Computed values

Sc2Zr2SiGe3As4 [Fmm2]
functional: LDA
DOS within ~0.4 eV of E$_{F}$: 0.529 states/eV per atom

thortveitite-type Cr$_{2}$P$_{2}$O$_{7}$
functional: HSE06
remark: not the ground state
average volume per atom: 11.9 Å3/atom
measured: Cr2P2O7 (C2/c): volume = 11.83 Å³/atom (140 K, diffraction)